[DFT (r2SCAN)] CdVO3 in Pnma (remark: the magnetic order is undecided): net moment = 0.20 μB per atom [expt.: net moment = 0.2 μB/atom (roughly, at 2 K, by SQUID magnetometry, on a polycrystal)]
[DFT (r2SCAN)] Fe2B7 in Pbam, orthorhombic (remark: the magnetic order is undecided): net moment = 0.00 μB per atom
[DFT (r2SCAN)] cubic Tm2O3 (remark: 4f moments left out): net moment = 0.00 μB per atom
[DFT (r2SCAN)] Y2O4 in C2/m, monoclinic: net moment = 0.00 μB per atom
[r2SCANh] wurtzite InN in P63mc, hexagonal: net moment = 0.00 μB per atom
[DFT (r2SCAN)] HgTi3C2 in P63/mmc, hexagonal: net moment = 0.00 μB per atom
[r2SCAN+U] monoclinic CuO in C2/c, monoclinic: net moment = 0.00 μB per atom
[DFT (r2SCAN)] Na4GeO4 in P-1, triclinic: net moment = 0.00 μB per atom
[r2SCAN+rVV10] InYTe2 in R-3m, rhombohedral: net moment = 0.00 μB per atom
[DFT (r2SCAN)] Ta2CrS6 in P-31m, trigonal: net moment = 0.44 μB per atom
[DFT (r2SCAN)] Nb6NaSe8 in P-3, trigonal: net moment = 0.00 μB per atom
[DFT (r2SCAN)] Fe2Mn3Ge3 in P63/mcm, hexagonal: net moment = 1.82 μB per atom